DFT results

Formula  Symmetry  Case  Method  Remark  Result  lab value
YZnGa2  P4/mmm  -  WC  -  average volume per atom 18.3 Å3/atom  -
germanium telluride (GeTe)  Cmc21  -  LDA  doubtful: it relaxed to a cell whose proportions differ from the given one's by over 8%  average volume per atom 29.4 Å3/atom  GeTe (Fm-3m): volume = 27.27 Å³/atom (diffraction)
Rb2AuBr  P4/mmm  -  GGA-PBEsol  -  directionally averaged hole effective mass (harmonic mean) 0.382 mₑ; isotropic shear modulus μ (Hill approximation) 10.00 GPa; VRH Young's modulus 24.96 GPa; C11 30.29 GPa; C12 9.20 GPa  -
Cd3ZnSTe3  Amm2  -  LDA  -  formation energy -0.40 eV atom⁻¹  -
Ag5Mg  R32  -  r²SCAN  -  DOS within ~0.2 eV of E_F 0.271 states/eV per atom  -
AlBN2  R3m  at 3 GPa  r²SCAN  -  average volume per atom 8.1 Å3/atom  -
Mn2AlSi  Immm  -  GGA-PBEsol  -  DOS within ~0.4 eV of E_F 0.607 states/eV per atom; electron spin polarization in an energy window around E_F -40.29 %; largest single-site spin moment (m_max) 1.984 Bohr magnetons  -
ordered ZnS0.8Te0.2  R3m  -  HSE  -  unit-cell edge length a 3.937 Å; c 48.36 Å; ρ_calc 4.471 g/cm³; average nearest-neighbour interatomic distance 2.372 Å; minimum first-shell coordination distance d_min of S 2.326 Å; longest S–neighbour distance in the first coordination sphere 2.388 Å  -
Mg3Cu2  P-3m1  -  SCAN  -  average volume per atom 17.6 Å3/atom  -
WV5N3  P3m1  -  MACE-MPA-0 (machine-learned potential)  -  formation energy -0.73 eV atom⁻¹  -
Y2PtCu  P4/mmm  -  GGA-PBEsol  -  C13 78.38 GPa; C33 147.5 GPa; C44 42.93 GPa; intraband plasma frequency ω_p (isotropic average) 5.697 eV; ab-plane unscreened plasma frequency 5.521 eV; free-carrier plasma energy in the c direction 6.033 eV  -
Ga7PSb6  I-4m2  on the lattice of Al7PSb6  M06-2X  doubtful  computed electronic band gap 2.92 eV  -
Fe3CoNi  Cmcm  -  vdW-DF-cx  -  DOS within ~0.4 eV of E_F 1.159 states/eV per atom; electron spin polarization in an energy window around E_F -33.49 %; largest single-site spin moment (m_max) 2.529 Bohr magnetons  -
Ba2SrCa7Zn2  I4mm  -  PET-OMat-S (machine-learned potential)  -  average volume per atom 40.3 Å3/atom  -
Cs2AuCl  R-3m  -  SevenNet-0 (machine-learned potential)  -  incompressibility 10 GPa  -
K2LiSb  R3m  -  WC  -  average volume per atom 33.5 Å3/atom  -
hexagonal chromium disilicide  -  -  PET-OMAD-S+D3(BJ) (machine-learned potential)  -  mean phonon thermal conductivity κ_ph at a temperature of 300 K 30.10 W/(m K); κ_L (⊥ c, 300 K) 28.42 W/(m K); lattice thermal conductivity parallel to c (300 K) 33.47 W/(m K); lattice thermal conductivity (κ_xx + κ_yy + κ_zz)/3 at 300 K with one isotope per element 31.63 W/(m K)  thermal conductivity = 10.2 W/(m K) (300 K, bulk sample), thermal conductivity = 10.5 W/(m K) (single crystal, in the basal plane, 300 K, less the electrons' part), thermal conductivity = 14.5 W/(m K) (single crystal, along c, 300 K, less the electrons' part)
Li3InAl2Te6  I-4  -  GGA-PBEsol  without LO-TO splitting  ω_max(Γ) 348 cm⁻¹  -
boron nitride (BN)  Fmm2  at 0.5 GPa  GW (G₀W₀@HSE06)  -  computed electronic band gap 5.37 eV  BN (phase not stated) at ambient pressure: band gap = 5.8 eV (298 K)
full-Heusler TiCo2Ga  -  +4.5% biaxial strain in the (001) plane  r²SCAN+SOC  -  computed electronic band gap 0.00 eV  -
Rb4TeSe  P4/mmm  -  r²SCAN  -  static relative permittivity 5.7  -
ScRhNiLi  F-43m  on the lattice of ScRhNiZn  GGA-PBEsol  without LO-TO splitting  ω_max(Γ) 415 cm⁻¹  -
Ga4AlP3As2  R3m  -3% biaxial strain in the (10-10) plane  GFN1-xTB (tight binding)  -  average volume per atom 21.8 Å3/atom  -
AlYZn4  P6/mmm  -  MS2  -  DOS within ~0.2 eV of E_F 0.295 states/eV per atom  -